1. Si2O3H2 (space group R-3), -1.2% uniaxial strain along [0001]: rev-vdW-DF2 volume 12 Å³ per atom [experiment: unstrained Si2O3H2 (R-3): volume 12.80 Å³/atom (29 K, diffraction)]
2. Mg2HfZrO6 (space group P4/mmm): SevenNet-0 (machine-learned potential) volume 14 Å³ per atom